HgCN2 (P21/c): calculated and measured properties

### Volume
| source | value | notes |
|---|---|---|
| r2SCAN+D4 | 15.3 Å³/atom | calculated |
| rev-vdW-DF2 | 15.51 Å³/atom | calculated |
| rVV10 | 15.74 Å³/atom | calculated |
| r2SCAN+rVV10 | 15.02 Å³/atom | calculated |
| optPBE-vdW | 16.25 Å³/atom | calculated |
| lab | 15.25 Å³/atom | diffraction |